DFT results

| Crystal | Symmetry | System | Method | Remark | Result | experiment |
|---|---|---|---|---|---|---|
| LaFeIrSi2 | I-4m2 | (100) surface, 8.1 Å film | HSE06 | - | average DOS within approximately ±0.2 eV of the Fermi level 0.238 states/eV per atom; spin polarization P close to the Fermi level 20.16 %; maximum spin magnetic moment on a single atom 2.859 Bohr magnetons | - |
| La2Ag2SiSn | P3m1 | (11-20)-oriented surface, 7.0 Å thick film | r²SCAN | - | average DOS within approximately ±0.2 eV of the Fermi level 0.524 states/eV per atom | - |
| SrAu2ZnSn | I-4m2 | - | r2SCAN+SOC | - | average DOS within approximately ±0.2 eV of the Fermi level 0.476 states/eV per atom | - |
| Cs2BiF6 | Fm-3m | (111) surface, 21.5 Å film | PBEsol | doubtful: the average over energy may be far from the value at the Fermi level itself, and can even change the other way | average DOS within approximately ±0.2 eV of the Fermi level 0.542 states/eV per atom | - |
| Ru3Co2Ni2 | Cm | (010)-oriented surface, 5.1 Å thick film | HISS | doubtful: the run may have ended in a false, metastable or unconverged electronic or spin state | average DOS within approximately ±0.2 eV of the Fermi level 0.244 states/eV per atom; spin polarization P close to the Fermi level -8.37 %; maximum spin magnetic moment on a single atom 2.432 Bohr magnetons | - |
| Ti5Ru6As | - | (001) film, ~13 Å thick, indexed on the ordered crystal's axes, outermost Ti replaced by Hf | PBEsol | - | average DOS within approximately ±0.2 eV of the Fermi level 0.583 states/eV per atom | - |
| GdGa2 | P6/mmm | (11-20)-oriented surface, 6.3 Å thick film | r²SCAN | - | average DOS within approximately ±0.2 eV of the Fermi level 0.763 states/eV per atom; spin polarization P close to the Fermi level 12.70 %; maximum spin magnetic moment on a single atom 6.926 Bohr magnetons | - |
| MnIr3 | P-6m2 | - | r2SCAN+SOC | - | average DOS within approximately ±0.2 eV of the Fermi level 0.875 states/eV per atom | - |
| SrAg2InGa | Imm2 | (010)-oriented surface, 4.5 Å thick film | vdW-DF-C09 | - | average DOS within approximately ±0.2 eV of the Fermi level 0.562 states/eV per atom | - |
| Pt2Se3Te | P21/m | sheet, 3 layers | MS-B86bl | - | average DOS within approximately ±0.2 eV of the Fermi level 0.243 states/eV per atom | - |
| Hf2PdCu2 | P4/mbm | (100)-oriented surface, 6.8 Å thick film | OFR2 | - | average DOS within approximately ±0.2 eV of the Fermi level 0.906 states/eV per atom | - |
| VMnFeAl | F-43m | (110) surface, 8.0 Å film | PBEsol | doubtful | average DOS within approximately ±0.2 eV of the Fermi level 0.883 states/eV per atom; spin polarization P close to the Fermi level -32.87 %; maximum spin magnetic moment on a single atom 2.543 Bohr magnetons | - |
| SnGe3 | I-42d | - | PBEsol | - | average DOS within approximately ±0.2 eV of the Fermi level 0.029 states/eV per atom | - |
| Pd2Sn3 | P63/mmc | (0001)-oriented surface, 13.0 Å thick film | WC | doubtful | average DOS within approximately ±0.2 eV of the Fermi level 0.487 states/eV per atom | - |
| TiVN | P4/nmm | (100)-oriented surface, 6.0 Å thick film | r²SCAN | - | average DOS within approximately ±0.2 eV of the Fermi level 0.709 states/eV per atom | - |
| lanthanum cobalt oxyphosphide | P4/nmm | - | r²SCAN | - | average DOS within approximately ±0.2 eV of the Fermi level 0.238 states/eV per atom; spin polarization P close to the Fermi level 32.26 %; maximum spin magnetic moment on a single atom 0.618 Bohr magnetons | ordered moment 0.295 μB (powder, for Co, dc magnetisation in the ferromagnetic phase) |
| Zr2NiCu | P21/m | (010)-oriented surface, 6.2 Å thick film | mBEEF | - | average DOS within approximately ±0.2 eV of the Fermi level 1.010 states/eV per atom | - |
| Rh3Pd | I4/mmm | (100)-oriented surface, 7.6 Å thick film | PBEsol | - | average DOS within approximately ±0.2 eV of the Fermi level 1.808 states/eV per atom | - |
| V4AuAsN2 | P-6m2 | (11-20)-oriented surface, 4.5 Å thick film | r2SCAN+SOC | - | average DOS within approximately ±0.2 eV of the Fermi level 0.828 states/eV per atom | - |
| TiNiCu2 | P21/m | (010) surface, 7.5 Å film | HSE06 | - | average DOS within approximately ±0.2 eV of the Fermi level 0.443 states/eV per atom | - |
| IrCuO4 | I41md | (110)-oriented surface, 4.4 Å thick film | HSE06 | - | average DOS within approximately ±0.2 eV of the Fermi level 0.433 states/eV per atom | - |
| Ni8SnAs2 | P-1 | (100) surface, 8.2 Å film | r²SCAN | - | average DOS within approximately ±0.2 eV of the Fermi level 0.781 states/eV per atom | - |
| NbIr | - | (001) film, ≈10-Å-thick layer | vdW-DF | - | average DOS within approximately ±0.2 eV of the Fermi level 0.791 states/eV per atom | - |
| Sr8Ag | I4/mmm | (100) surface, 20.5 Å film | r²SCAN | - | average DOS within approximately ±0.2 eV of the Fermi level 1.231 states/eV per atom | - |